PBEsol gives Hf2Zr6ON [Fm-3m] a volume of 18.1 Å^3/atom.
r2SCAN gives Zn3Au4Zr2 [C2/m] a calculated electronic band gap of 0.00 eV.
PBEsol gives Al4SnNi7 [P-3m1] a formation energy per atom of -0.42 eV/atom.
PBEsol predicts that Sn2Ca [R-3m] has a density of states within about 0.2 eV of the Fermi energy of 0.216 states/eV per atom and an average Fermi velocity of 4.774 10⁵ m/s.
BEEF-vdW predicts that CoRuV6 [Pm-3] has a calculated electronic band gap of 0.00 eV.
LDA+SOC predicts that D019 Fe3Ge (-1.2% (0001) biaxial strain) has a density of states within about 0.2 eV of the Fermi energy of 1.204 states/eV per atom, a highest spin magnetic moment among all atomic sites of 1.770 Bohr magnetons and a magnitude of the largest atomic orbital magnetic moment of 0.049 Bohr magnetons. In the lab, unstrained Fe3Ge (hexagonal kagome, Mn3Sn type, P63/mmc) shows an ordered moment of 2 μB (for Fe).
MACE-MPA-0 (machine-learned potential) gives AlIrCoTi [P4222] a modulus of rigidity (Hill average) of 66.00 GPa, a Hill Young's modulus EH of 178.4 GPa, a C11 of 238.5 GPa, a C12 of 181.4 GPa, a C13 of 178.2 GPa and a C33 of 252.2 GPa.
PBEsol gives AgCaSb [P-6m2] a min. optical phonon freq. at Γ (imag. as negative) of -46.77 cm⁻¹.
CHGNet 0.3.0+D3(BJ) (machine-learned potential) gives RbIBr2 [R-3m] (uniaxially strained by -1.2% along [0001]) a uniaxial tensile stress (negative in compression) of 0.018 GPa.
r2SCAN predicts that As2Sb2Se3Te3 [Imm2] has a mass per unit volume of 6.127 g/cm^3, an average nearest-neighbor distance ⟨dNN⟩ of 2.809 Å, a length of lattice vector a of 4.038 Å, a unit-cell edge length b of 6.096 Å, a c lattice constant of 22.31 Å and an As-site bond length averaged over the 6 nearest neighbours of 2.986 Å.
r2SCAN predicts that Zr4ZnC2Bi [P-6m2] (-1% (10-10) biaxial strain) has a density of states within about 0.2 eV of the Fermi energy of 0.525 states/eV per atom, an energy relative to the unstrained structure of 2.417 meV/atom and an avg. in-plane stress (+ = tension) of -2.166 GPa.
WC gives A15 Nb3Al [Pm-3n] (at 1.5 GPa) a calculated electronic band gap of 0.00 eV. When Nb3Al (Pm-3n) at ambient pressure is measured, the band gap is 0 eV (a metal, no gap).
HSE06 predicts that MgCaGe [P-62m] (uniaxially strained by +1.6% along [0001]) has an absorption edge at α = 10 μm⁻¹ of 1.701 eV, a reflectivity at 589 nm of 59.43 %, a n(589 nm) of 5.551, an absorption index k at 589 nm of 3.438, a n(193 nm) of 0.983 and an absorption index k at 193 nm of 1.940.
PBEsol gives BiIn2Au8 [P-1] (-0.8% (100) biaxial strain) a calculated electronic band gap of 0.00 eV.
r2SCAN predicts that WTl3O3F3 [R3] (external pressure of 8 GPa) has a CBM effective mass of 0.73 m0.
r2SCAN gives MgLaScO4 [Aem2] a mass per unit volume of 5.121 g/cm^3, an average nearest-neighbor distance ⟨dNN⟩ of 2.023 Å, a length of lattice vector a of 5.495 Å, a unit-cell edge length b of 5.448 Å, a c lattice constant of 11.79 Å and a Sc-site bond length averaged over the 4 nearest neighbours of 2.119 Å.